Simulation summary

Compound  Symmetry  Case  Theory  Remark  Result  expt.
In2GaAlO6  R3, rhombohedral  +1% biaxial strain in the (11-20) plane  DFT (PBEsol)  -  conduction-band effective mass 0.22 m_e  -
SnBiF  P3m1, trigonal  -  PBE+D3(BJ)  -  volume 21.7 Å^3/atom  -
brunogeierite (GeFe2O4)  -  +0.75% biaxial strain in the (111) plane  DFT (PBEsol)  doubtful  strain perpendicular to the (111) plane -0.918 %  -
Sc4Ga3BN8  Pm, monoclinic  -  DFT (PBEsol)  doubtful: it includes the strain energy of another functional's geometry  formation energy -1.29 eV/atom  -
PtAg  P-6m2, hexagonal  +1.5% uniaxial strain along [0001]  EAM (force field)  -  E_strain 2.230 meV atom⁻¹; applied uniaxial stress (σ > 0 for tension) 3.012 GPa  -
Ca2TiPbO6  P4/mmm, tetragonal  -  PBEsol0  -  calculated bandgap 2.35 eV  -
AuSb2  Fm-3m  -  DFT-LDA  -  near-Fermi-level density of states (DOS, window half-width ≈ 0.2 eV) 0.323 states/eV per atom; average Fermi velocity 11.34 10⁵ m/s; c11 109.0 GPa; c12 82.76 GPa; c44 -7.99 GPa  -
Na4PNF2  P3m1, trigonal  at 6 GPa  DFT (PBE)  -  near-Fermi-level density of states (DOS, window half-width ≈ 0.2 eV) 0.159 states/eV per atom  -
In2PtBi2  C2/c, monoclinic  +2.4% biaxial strain in the (001) plane  DFT (PBE)  -  maximum distance from Bi to its first-shell neighbors 2.957 Å; strain perpendicular to the (001) plane -2.735 %  -
romarchite (SnO)  -  -2.25% biaxial strain in the (001) plane  DFT-LDA  -  volume 16.5 Å^3/atom  unstrained SnO (P4/nmm): volume = 17.46 Å³/atom (diffraction)
Ga5BiAl2O12  R3, rhombohedral  -  MACE-MPA-0 (machine-learned potential)  -  formation energy -2.13 eV/atom  -
Li2GeTeO6  R3, rhombohedral  +2% biaxial strain in the (0001) plane  LAK  -  harmonic average of the effective mass of holes over crystal directions 2.462 m_e; E_strain 6.737 meV atom⁻¹; mean biaxial stress (tension positive) 5.820 GPa  -
LiYAgP2  Pmmm, orthorhombic  -  PET-MAD-S 1.6 (machine-learned potential)  doubtful: it relaxed to a cell whose proportions differ from the given one's by over 8%  bulk modulus 74 GPa  -
MgRuO3  R-3, rhombohedral  -  PET-OMat-S (machine-learned potential)  -  c44 76.69 GPa; Poisson's ratio νH in the Hill approximation 0.349; polycrystalline longitudinal elastic wave velocity vl 6.325 km/s; polycrystalline transverse sound velocity 3.043 km/s; Debye temperature ΘD from the average sound velocity 461.5 K  -
alpha-Fe  -  -  DFT-LDA  -  c11 367.5 GPa; c12 204.2 GPa; c44 150.5 GPa; Poisson's ratio νH in the Hill approximation 0.302; polycrystalline longitudinal elastic wave velocity vl 6.849 km/s; polycrystalline transverse sound velocity 3.646 km/s  C11 = 237 GPa (α, bcc, single crystal, 298 K), C12 = 141 GPa (α, bcc, single crystal, 298 K), C44 = 116 GPa (α, 298 K), Poisson's ratio = 0.293 (bcc), longitudinal speed of sound = 5950 m/s (298 K, electrolytic iron), transverse speed of sound = 3.23 km/s (polycrystal, 293 K)
GeSi3O8  P2/m  +3% biaxial strain in the (001) plane  DFT (PBEsol)  -  maximum distance from Ge to its first-shell neighbors 1.936 Å; strain perpendicular to the (001) plane -2.673 %  -
c-BAs  -  -  TASK  -  harmonic average of the effective mass of holes over crystal directions 0.192 m_e  -
TaNbO5  P2/m  -  r2SCAN meta-GGA  -  formation energy -2.97 eV/atom  -
TiPt7Si5Ge3  Pm  +2.25% uniaxial strain along [100], other dimensions held  DFT (PBEsol)  -  average distance from each atom to its closest neighbor 2.469 Å; distance from platinum to the closest atom in its first coordination shell 2.390 Å; maximum distance from Pt to its first-shell neighbors 3.118 Å  -
wolframite-type GaTaO4  -  -  HSE06@PBE  -  calculated minimum direct energy gap 5.502 eV  -
BaSrO2  R-3m, rhombohedral  -3% biaxial strain in the (0001) plane  PBEsol+D3(BJ)  -  volume 17.5 Å^3/atom  -
HfTiTa2Si8  Pm, monoclinic  -3.6% biaxial strain in the (001) plane, other dimensions held  DFT (PBE)  -  calculated bandgap 0.00 eV  -
V2NbTa2C5  Imm2, orthorhombic  on the lattice of Ti2NbTa2C5  r2SCAN meta-GGA  -  average distance from each atom to its closest neighbor 2.171 Å; ⟨d⟩ from the V site to its 6 NNs 2.180 Å  -
LiCoF4  P2_1/c, monoclinic  spins alternating (001) planes  HSEsol  -  calculated bandgap 4.09 eV  -